DFT results

compound	space group	system	functional	remark	top optical phonon [cm⁻¹]	lab value
Zn3In2O6	R3m	+1.5% biaxial strain in the (0001) plane	r²SCAN	without LO-TO splitting	667	-
Mg3Cu2In	P4/mmm, #123	(001)-plane biaxial strain: +1.5%	HSE06	doubtful: this method may have relaxed the cell to another structure than the given one; without LO-TO splitting	265	-
Ga3Al2BP6	P3m1, #156	-	BEEF-vdW	without LO-TO splitting	709	-
ZrS2	R-3m	at 1 GPa	r2SCAN+D3(BJ)	without LO-TO splitting	331	ZrS2 (P-3m1) at ambient pressure: highest zone-centre phonon 335 cm⁻¹ (Raman at room temperature)
GeBi4Te7	P-3m1, #164	uniaxially strained by -0.8% along [11-20]	r2SCAN+rVV10	without LO-TO splitting	153	-
PdAlSn	F-43m, #216	-	GGA-PBEsol	without LO-TO splitting	213	-
K2NiF4-type Rb2ZnF4	-	-	r²SCAN	without LO-TO splitting	370	-
FePt2Hg	P4/mmm, #123	at the lattice parameters of FePt2Zn	PET-OMat-S (machine-learned potential)	without LO-TO splitting	309	-
Ir2Si	Fm-3m	-	vdW-DF3-opt1	without LO-TO splitting	381	-
In3AlO6	P-6m2, #187	uniaxially strained by +0.8% along [11-20]	r²SCAN	without LO-TO splitting	766	-
Li2GeMoN4	I-4, #82	-	GGA-PBEsol	without LO-TO splitting	912	-
hexagonal diamond Si	P63/mmc	-0.75% biaxial strain in the (0001) plane	PET-OMat-S (machine-learned potential)	without LO-TO splitting	511	unstrained Si (4-layer polytype, P63/mmc): highest zone-centre phonon 516 cm⁻¹ (powder, Raman at room temperature)
SrCdO2	Pnma, #62	-	SevenNet-0 (machine-learned potential)	without LO-TO splitting	472	-
wurtzite CdSe	P63mc	+2% biaxial strain in the (10-10) plane	LDA	without LO-TO splitting	184	-
Ba2AuCu	Fm-3m, #225	at the lattice parameters of Ca2AuCu	HSE06	without LO-TO splitting	136	-
YScPdCu	Amm2, #38	-	PET-OMat-S (machine-learned potential)	without LO-TO splitting	188	-
Au5InP	P4/mmm, #123	-	PET-OMat-S (machine-learned potential)	without LO-TO splitting	177	-
CuGaAl	P4/nmm	-	GGA-PBEsol	without LO-TO splitting	308	-
CMo2	P-3m1, #164	(10-10)-plane biaxial strain: +1.5%	HSE06	without LO-TO splitting	634	-
Ga3SeS	P2/m, #10	-	r²SCAN	without LO-TO splitting	218	-
CdSnSe2	P4/mmm, #123	-	SevenNet-0 (machine-learned potential)	without LO-TO splitting	91	-
BAl2P2Sb	P3m1	-	GGA-PBEsol	without LO-TO splitting	672	-
ZrZnGe2	P4/nmm	-	HSE06	without LO-TO splitting	237	-
BaTl2	Imma, #74	-	SevenNet-l3i5 (machine-learned potential)	without LO-TO splitting	74	-
Ru2ZrN	Cmmm, #65	-	MACE-MPA-0 (machine-learned potential)	without LO-TO splitting	393	-
Ca2Au3Ga	Pmm2, #25	-	r²SCAN	without LO-TO splitting	206	-
SrS2	I4/mcm, #140	-	r²SCAN	without LO-TO splitting	487	SrS2 (C2/c): highest zone-centre phonon 474 cm⁻¹ (nanostructure, Raman)
SO3	P21/c, #14	(010)-plane biaxial strain: +1%	PET-OMAD-S+D3(BJ) (machine-learned potential)	without LO-TO splitting	1484	-
Ba3Lu4O9	R3, #146	-	GGA-PBEsol	without LO-TO splitting	671	-
SrMg2InSn	I4mm, #107	-	HISS+SOC	without LO-TO splitting	235	-
Zr3Co	Cmcm, #63	+2.25% shear deformation between [010] and [001]	r²SCAN	without LO-TO splitting	217	-
LaRu2GeP	I4mm, #107	-	HSE06	without LO-TO splitting	364	-